Simulation summary

SrMnHfN3 [P21/m] by r2SCAN + SOC -> orbital moments (spins along [0.60 0 1], Mn) -0.001 μB
NaCuC2 [P4/mmm], at 300 K by r²SCAN -> lattice thermal conductivity (a) 3.0 W/(m K), lattice thermal conductivity (b) 3.0 W/(m K), lattice thermal conductivity (c) 44 W/(m K)
NaIr3B2 [P6/mmm, no. 191], Mössbauer hyperfine parameters of 193Ir by r²SCAN -> quadrupole splitting (Ir) 2.53 mm/s, field gradient Vzz (Ir) 16.3 ×10²¹ V/m², field gradient's asymmetry (Ir) 0.25
Cs3Ir2H9 [P63/mmc, no. 194], Mössbauer hyperfine parameters of 193Ir by r²SCAN -> quadrupole splitting (Ir) -3.22 mm/s, field gradient Vzz (Ir) -20.9 ×10²¹ V/m², field gradient's asymmetry (Ir) 0.00
TlVO(SO4)2 [P212121, no. 19], Cr-on-vanadium substitution (Cr_V), in the growth that favours it most by r2SCAN with HSE06 band edges -> formation energy with Fermi level at valence band top (charge +1) 1.03 eV, formation energy with Fermi level at valence band top (charge 0) 1.50 eV
Ba2Zr7O16 [R-3], Mn on Zr's site, site 3a at 0 0 0 by r2SCAN with HSE06 band edges -> transition level above valence band (+3/+2) 0.69 eV
cubic pyrochlore Cd2Re2O7 by optB86b-vdW -> volume 12.4 Å³ per atom; vs measured: volume 12.13 Å³/atom (diffraction)
Sc4Pt2AgAu [R-3m, no. 166], Mössbauer hyperfine parameters of 197Au by r²SCAN -> quadrupole splitting (Au) 0.15 mm/s, field gradient Vzz (Au) 1.42 ×10²¹ V/m², field gradient's asymmetry (Au) 0.00
a-Nb2O5 on WSe2 monolayer by r²SCAN (remark: a learned potential made the glass; this method failed its lab check) -> insulator density 3.874 g/cm³, insulator's optical permittivity 4.144
a-Al0.9Ba0.1O1.45 on MoSe2 monolayer by r²SCAN (remark: a learned potential made the glass; this method failed its lab check) -> insulator density 3.140 g/cm³, insulator's optical permittivity 2.626
Hg2Ru2O7 [Fd-3m] by r2SCAN + SOC -> magnetic anisotropy constant -0.13 MJ/m³, magnetic anisotropy energy -0.053 meV per magnetic atom
Sc2CF2 [P-3m1, no. 164], P-on-C substitution (P_C), in the growth that favours it most by r2SCAN+rVV10 with HSE06 band edges (remark: further charges may be stable) -> formation energy with Fermi level at valence band top (charge +1) 0.13 eV
InxGa1−xN (x = 0.1875)/InxGa1−xN (x = 0.0625) heterostructure on a (0001) GaN substrate by HSE06 + SOC (remark: this method failed a lab check: barrier for holes) -> hole barrier from the first layer into the second 0.111 eV
C36H38 [P-1, no. 2] by r2SCAN+rVV10 shifted to the HSE06 gap -> efficiency of an ideal solar cell 0.5 μm thick by direct absorption 1.4 %
TiRuIrIn [F-43m, no. 216], n-type conduction by HSE06 + SOC -> Seebeck coefficient at 600 K (doping 1e+19 per cm³) -69 μV/K
Ba5Bi3 [P63/mcm, no. 193] by r2SCAN+rVV10 -> magnetic moment 0.00 μB per atom